DFT results

According to DFT-PBE, TaBiYKO₆ (space group P4mm) (at the lattice parameters of KLaBiTaO₆) has a mean nearest-neighbor separation of 2.169 Å and an average distance from the Y site to its 12 nearest neighbors of 2.703 Å.
According to DFT-PBE, cubic BSb has a static relative permittivity of 12.0.
At the DFT-r2SCAN level, Cr₃Sr₂O₈ (space group C2/m) shows a net magnetic moment μ of 0.46 μ_B/atom.
According to DFT-PBE, Mn₂PCl (space group Cm) ((001) in-plane biaxial strain of +1.2%) has a density of states within about 0.4 eV of the Fermi energy of 0.642 states/eV per atom and a highest spin moment of any atom of 3.491 Bohr magnetons.
At the DFT-PBEsol level, TaNb3P4 (space group C2) (+1.5% biaxial strain in the (001) plane) shows a cell volume per atom of 15.9 Å³ per atom.
According to PBE+D3(BJ), SnCdCa (space group P-62m) has a density of states within about 0.2 eV of the Fermi energy of 0.143 states/eV per atom.
At the DFT-PBE level, CdY₂Se₄ (space group Fd-3m) (pressurized to 1.5 GPa) shows a calculated bandgap energy of 0.52 eV.
According to DFT-PBEsol, IrTe2 (space group P-3m1) (remark: doubtful) has an average Fermi velocity of 5.929 10⁵ m/s.
According to PET-OMAD-S+D3(BJ) (machine-learned potential), 33R-SiC (uniaxial [0001] strain of +1.6%) has a cell volume per atom of 10.3 Å³ per atom. In the lab, unstrained SiC (P3m1) shows a volume of 10.34 Å³/atom (diffraction).
According to PET-OMat-S (machine-learned potential), ZrSi₃CGe₃ (space group R3m) has a cell volume per atom of 19.0 Å³ per atom.
At the DFT-PBE level, A15 GaMo₃ (uniaxial [001] strain of +1.5%) shows a density of states within about 0.2 eV of the Fermi energy of 0.466 states/eV per atom, a ΔE vs. the undeformed cell of 3.620 meV/atom and an axial stress under uniaxial loading (tensile positive) of 5.204 GPa.
According to PBE+D3(BJ), 2H beta-GaSe (+1.12% shear deformation between [1-100] and [0001]) has a mean nearest-neighbor separation of 2.459 Å, a shortest Se–neighbor distance in the first coordination shell of 2.476 Å and a maximum first-shell bond length around selenium of 2.476 Å.
At the HSE06@PBE level, ordered MoTe₀.₇₅S₁.₂₅ (space group Cm) ((100)-plane biaxial strain: -1.5%, cell clamped out of plane) shows a calculated bandgap energy of 0.82 eV.
According to DFT-PBEsol, ordered Zr₀.₅Hf₀.₅O₂ (space group P2₁/m) (at the lattice parameters of ZrTiO₄) (remark: doubtful) has an effective mass of electrons of 1.50 m0.
According to DFT-PBEsol, EuGaO3 (space group C2/m) (-1.6% uniaxial strain along [100]) has a cell volume per atom of 13.7 Å³ per atom.
According to DFT-PBE, SnGaCuAg₅ (space group Pmm2) (uniaxial [100] strain of -0.75%) has a unit cell dimension a of 4.643 Å, a unit-cell parameter b of 5.976 Å, a unit-cell edge length c of 5.099 Å, a crystal density of 9.288 g/cc, a mean nearest-neighbor separation of 2.835 Å and a shortest Ga–neighbor distance in the first coordination shell of 2.796 Å.
According to HSE06@PBE, AlB₇N₈ (space group Cm) has a calculated lowest direct band-gap energy E_dir of 3.656 eV.
At the DFT-PBEsol level, β-Ti3Au (space group Pm-3n) (-0.8% biaxial strain in the (001) plane) shows a lowest zone-centre optic mode frequency (negative when imaginary) of 107.3 cm-1.
At the DFT-PBEsol level, SnSi₁₃ (space group R3) (remark: without LO-TO splitting) shows a maximum zone-center phonon frequency (no LO-TO splitting) of 501 cm-1.
At the revTPSS level, rock-salt BaS (space group Fm-3m) (pressurized to 1 GPa) shows a cell volume per atom of 32.3 Å³ per atom. In experiments on BaS (Fm-3m) at ambient pressure, the volume is 32.58 Å³/atom (diffraction).
At the DFT-PBEsol level, ordered Nb₀.₅Ta₀.₅Si (space group Pmm2) shows a cell volume per atom of 15.6 Å³ per atom.
At the AM05 level, Ga3N2As (space group I-4m2) (-1.5% biaxial strain in the (100) plane) shows a density of states within about 0.2 eV of the Fermi energy of 0.076 states/eV per atom, a ΔE vs. the undeformed cell of 4.492 meV/atom and a mean in-plane stress σ∥ (positive = tensile) of -3.486 GPa.
At the DFT-r2SCAN level, HfGeSi₂O₈ (space group P3m1) (pressurized to 3 GPa) shows a unit cell dimension a of 5.508 Å, a unit-cell edge length c of 9.233 Å, a crystal density of 2.980 g/cc, a mean nearest-neighbor separation of 1.641 Å, a shortest O–neighbor distance in the first coordination shell of 1.590 Å and a maximum first-shell bond length around oxygen of 1.927 Å.
According to DFT-PBE, LaB₂ (space group P6/mmm) ((11-20) in-plane biaxial strain of +1.5%) has a calculated bandgap energy of 0.00 eV.